First-principles data

crystal, symmetry, method, volume [A^3/atom], experiment
K2BiTeS, P-1, r²SCAN+rVV10, 36.7, -
Zr₂In₂Si₃Te, "P2₁/m, no. 11", r²SCAN+rVV10, 21.6, -
K₃Sc₃PoSe₅, "P2₁/m, no. 11", r2SCAN, 27.5, -
BaMgF4, Cmc21, r²SCAN+rVV10, 14.2, "volume = 14.50 Å³/atom (200 K, diffraction)"